First-principles data

At the r2SCAN+rVV10 level, Zr₃GeTe₃ in R3m, rhombohedral shows a mean atomic volume of 25.9 Å^3/atom.
At the r2SCAN meta-GGA level, V5Ge3 in I4/mcm shows a mean atomic volume of 13.8 Å^3/atom. Experiment gives V5Ge3 (P63/mcm) a volume of 14.23 Å³/atom (diffraction).
At the r2SCAN+rVV10 level, Rb₂MgSiTe₄ in I4̄2m, tetragonal shows a mean atomic volume of 34.3 Å^3/atom.
At the r2SCAN+rVV10 level, KAgTe in P4/nmm, tetragonal shows a mean atomic volume of 29.7 Å^3/atom.
According to r2SCAN meta-GGA, CaPb₃Se₄ in Cmmm, orthorhombic has a mean atomic volume of 28.8 Å^3/atom.
At the r2SCAN meta-GGA level, LiCeCu₂As₂ in P3̄m1, trigonal shows a mean atomic volume of 17.3 Å^3/atom.
At the r2SCAN meta-GGA level, clinopyroxene CaZnGe₂O₆ shows a mean atomic volume of 12.0 Å^3/atom. In the lab, it shows a volume of 12.01 Å³/atom (298 K, diffraction).
At the r2SCAN meta-GGA level, β-Rb₂C₂O₄ shows a mean atomic volume of 16.1 Å^3/atom. When Rb2C2O4 (Pbam) is measured, the volume is 16.09 Å³/atom (diffraction).
At the r2SCAN+rVV10 level, CrTiBr₆ in P3̄1c, trigonal shows a mean atomic volume of 27.6 Å^3/atom.
At the r2SCAN meta-GGA level, Y2O2(O2) in C2/m shows a mean atomic volume of 12.9 Å^3/atom. Experiment gives Y2O2(O2) (P21/c) a volume of 17.16 Å³/atom (diffraction).
At the HSE06 hybrid DFT level, Bi₂(TeO₃)₃ in P2₁/c, monoclinic shows a mean atomic volume of 18.2 Å^3/atom.
At the r2SCAN meta-GGA level, HfZr₂O₆ in Pnnm, orthorhombic shows a mean atomic volume of 12.8 Å^3/atom.
According to r2SCAN meta-GGA, Mg₃Ir₄Sn in Im3̄m, cubic has a mean atomic volume of 15.2 Å^3/atom.
According to r2SCAN meta-GGA, Ni₃In₇ in Im3̄m, cubic has a mean atomic volume of 19.4 Å^3/atom.
According to r2SCAN meta-GGA, La₃RuSn₂ in Pnma, orthorhombic has a mean atomic volume of 30.2 Å^3/atom.
According to HSE06 hybrid DFT, Zn3BeS4 in R3m has a mean atomic volume of 18.6 Å^3/atom.
According to r2SCAN+rVV10, Mn₃FeCo₄ in P4/mmm, tetragonal has a mean atomic volume of 11.4 Å^3/atom.
At the r2SCAN meta-GGA level, CaV₂O₆ in C2/m, monoclinic shows a mean atomic volume of 12.3 Å^3/atom.
According to r2SCAN meta-GGA, AgTa₃O₈ in Ibam, orthorhombic has a mean atomic volume of 11.1 Å^3/atom.
According to r2SCAN+rVV10, Hg3Cd8OsSe12 in P1 has a mean atomic volume of 28.0 Å^3/atom.
According to r2SCAN meta-GGA, Zr₂V₂FeCo in Amm2, orthorhombic has a mean atomic volume of 15.5 Å^3/atom.
According to r2SCAN meta-GGA, Pd₄CuGa in C2/m, monoclinic has a mean atomic volume of 14.1 Å^3/atom.
According to r2SCAN meta-GGA, Fe₇Ge₃ in C2/m, monoclinic has a mean atomic volume of 12.6 Å^3/atom.
According to r2SCAN meta-GGA, Th₆MnTl₂ in P6̄2m, hexagonal has a mean atomic volume of 29.2 Å^3/atom.
According to r2SCAN meta-GGA, Nb₅Ir in Cmmm, orthorhombic has a mean atomic volume of 17.2 Å^3/atom.
According to r2SCAN meta-GGA, CaCu₂Al₃ in P6/mmm, hexagonal has a mean atomic volume of 16.9 Å^3/atom.
According to r2SCAN meta-GGA, LaC in I4/mmm, tetragonal has a mean atomic volume of 20.5 Å^3/atom.
According to r2SCAN+U, Ba₂La₂Co₄O₁₁ in Pmmm, orthorhombic has a mean atomic volume of 12.8 Å^3/atom.
At the r2SCANh level, CdGaPS in R3m shows a mean atomic volume of 22.4 Å^3/atom.
According to r2SCAN meta-GGA, Ho₅Tl₃ in I4/mcm, tetragonal has a mean atomic volume of 28.2 Å^3/atom.
At the r2SCAN meta-GGA level, cubic spinel ZnAl₂S₄ shows a mean atomic volume of 17.9 Å^3/atom. Experiment gives it a volume of 17.88 Å³/atom (diffraction).
At the r2SCAN+rVV10 level, LaCuCdAs2 in P3m1 shows a mean atomic volume of 22.9 Å^3/atom.